At the HSE06@PBE level, a sheet of Al2SeS (P63mc) (2 layers) shows a calculated lowest direct band-gap energy E_dir of 3.284 eV.
According to r2SCAN+D4, the (110) surface of lithium metasilicate (Li2SiO3) (#36) (t_film = 4.6 Å) (remark: doubtful: it includes the strain energy of another functional's geometry) has a specific surface energy of 1.79 J/m^2.
At the PET-OMat-S (machine-learned potential) level, tin incorporated on the arsenic sublattice in ZrCuSiAs (#129) (on 1 of 8 sublattice sites) shows a substitution energy of 1.45 eV.
According to HSE06@PBE, a neutral vacant oxygen site (next to 2 Mg and 4 Zn) in ordered Mg0.25Zn0.75O (#221) (supercell of 32 atoms) has a calculated largest eigenvalue gap in the neighborhood of the Fermi level of 2.445 eV and a calculated ε(lowest unoccupied) − ε(highest occupied) of 2.445 eV. In experiments on Mg0.25Zn0.75O (alloy, wurtzite, P63mc), the band gap is 3.8 eV (film, 300 K, optical absorption).
At the DFT (PBE) level, the (11-20) surface of RuCuAl4 (#166) (t_film = 8.2 Å) (remark: doubtful: it includes the strain energy of another functional's geometry) shows a specific surface energy of 1.36 J/m^2.
According to DFT (PBE), the (11-20) surface of NiAs-type nickel bismuthide (t_film = 4.1 Å) has a work function φ of 3.75 eV.
At the DFT (PBEsol) level, the (100) surface of cuprostibite (dicopper antimonide) (t_film = 6.1 Å) shows a calculated VBM–CBM gap of 0.00 eV. When bulk Cu2Sb (P4/nmm) is measured, the band gap is 0 eV (a metal, no gap).
According to SevenNet-l3i5+D3(BJ) (machine-learned potential), fluorine incorporated on the oxygen sublattice in Ge2CO2 (#119) (at a (001) biaxial strain of -0.5% (ordered structure's axes), site fraction 1/10) has a substitution energy of 0.31 eV.
According to optB88-vdW, 2H-tin disulfide has a calculated lowest direct band-gap energy E_dir of 1.067 eV. Experiment gives SnS2 (P-3m1) a smallest direct gap of 2.88 eV (CdI2 type, single crystal, forbidden direct transitions, optical absorption).
According to r2SCAN meta-GGA, the (110) surface of germanium-IV (7.4 Å thick hydrogen-passivated film) has an electron affinity (EA) of 3.77 eV.
At the MS2 level, a neutral silver-on-indium antisite defect in double perovskite cesium silver indium bromide (#225) (40-atom supercell, referenced to the pure elements) (remark: doubtful: it includes the strain energy of another functional's geometry) shows an E_form of 2.67 eV.
At the DFT (PBE) level, the (010) surface of ordered PdSi0.5Ge0.5 (#26) (t_film = 12.3 Å) (remark: doubtful: it includes the strain energy of another functional's geometry) shows a specific surface energy of 1.41 J/m^2.
According to WC, Al4Zr2C5 (#166) has an electronic DOS in a window of about ±0.4 eV centered on the Fermi energy of 0.171 states/eV per atom.
At the r2SCAN meta-GGA level, the (001) surface of scheelite-type lutetium orthovanadate (#88) (t_film = 5.5 Å) shows an ionisation energy of 7.78 eV.
According to DFT (PBEsol), the (11-20) surface of RuNiAl4 (#166) (t_film = 4.0 Å) has a calculated VBM–CBM gap of 0.00 eV.
At the PET-MAD-S 1.6 (machine-learned potential) level, Cu5Ag3 (#139) shows a Hill-averaged shear modulus GH of 45.69 GPa, a Young's modulus (Voigt–Reuss–Hill average) of 121.2 GPa, a highest Γ-point phonon frequency of the simulation cell of 235.9 cm⁻¹, a Poisson's ratio (Hill) of 0.326, a polycrystalline longitudinal elastic wave velocity vl of 4.274 km s⁻¹ and a vt (polycrystal) of 2.172 km s⁻¹.
At the DFT (PBEsol) level, a neutral vacant hydrogen site (next to 6 H, 3 Hf and 1 Zr) in ordered Hf0.5Zr0.5H2 (#74) (24-atom supercell, referenced to the pure elements) shows an E_form of 0.92 eV.
According to DFT (PBE), the (11-20) surface of ScYAlN3 (P3m1) (4.7 Å film) has an electron affinity (EA) of 2.74 eV.
At the DFT (PBEsol) level, YFeNi2Pt2 (#38) shows a formation enthalpy of -0.49 eV atom⁻¹.
According to r2SCAN meta-GGA, the (11-20) surface of Hf2CN (#166) (t_film = 6.4 Å) has a calculated VBM–CBM gap of 0.00 eV.
At the DFT (PBE) level, the (100) surface of Na2LiCo3O6 (#12) (t_film = 12.6 Å) shows a specific surface energy of 0.69 J/m^2.
At the Buckingham (force field) level, the (001) surface of titanium dioxide-II (t_film = 7.3 Å) shows a specific surface energy of 1.89 J/m^2. In experiments on TiO2 (rutile, P42/mnm), the mean surface energy is 2.2 J/m² (surface enthalpy).
At the DFT-LDA level, a neutral zirconium interstitial in ZrGeSb (#129) (supercell of 24 atoms) shows an electronic DOS in a window of about ±0.4 eV centered on the Fermi energy of 0.300 states/eV per atom.
At the r2SCAN meta-GGA level, a neutral Zr vacancy in HfZrO4 (Pmn21) (24-atom cell, from the pure elements) shows an E_form of 17.82 eV.
According to vdW-DF-C09, a (10-10) film of ZrN (about 8 Å thick) has a calculated VBM–CBM gap of 0.00 eV.
At the DFT (PBEsol) level, the (010) surface of FeCoB2 (Pmc21) (7.8 Å film) shows an avg. NN distance rNN of 1.907 Å, a slab thickness between the outermost nuclei of 6.749 Å and a shortest interatomic distance of 1.698 Å.
At the MACE-MPA-0+D3(BJ) (machine-learned potential) level, a neutral vacant chlorine site in B1 silver chloride (in the silver-rich limit, using a cell of 32 atoms) shows an E_form of 0.91 eV.
According to DFT (PBEsol), the (11-20) surface of ordered Cd0.5Hg0.5S0.5Se0.5 (#160) (t_film = 8.5 Å) has an avg. NN distance rNN of 2.507 Å, a slab thickness between the outermost nuclei of 6.924 Å and a shortest interatomic distance of 2.469 Å.
At the BLYP level, SnGe4SeTe4 (Cm) shows a calculated largest eigenvalue gap in the neighborhood of the Fermi level of 0.707 eV and a calculated ε(lowest unoccupied) − ε(highest occupied) of 0.707 eV.
According to DFT (PBEsol), face-centered cubic aluminum has a unit-cell parameter a of 4.014 Å, a density of 2.771 g/cm³, an avg. NN distance rNN of 2.838 Å and a shortest interatomic distance of 2.838 Å. In experiments on it, a = 4.1 Å and the density is 2.699 g/cm³ (298 K, hard drawn).
At the LAK level, 1T-platinum diselenide shows an electronic DOS in a window of about ±0.4 eV centered on the Fermi energy of 0.172 states/eV per atom.
According to DFT (PBEsol), GdBi2O4I (#123) has a calculated VBM–CBM gap of 1.26 eV.